Calculated properties

Task: estimate the BLYP result for triclinic BiAgP2S6 [P-1] (remark: it relaxed far from the starting structure).
Answer: average volume per atom 48.9 Å3/atom
In the lab, it shows a volume of 21.67 Å³/atom (293 K, diffraction).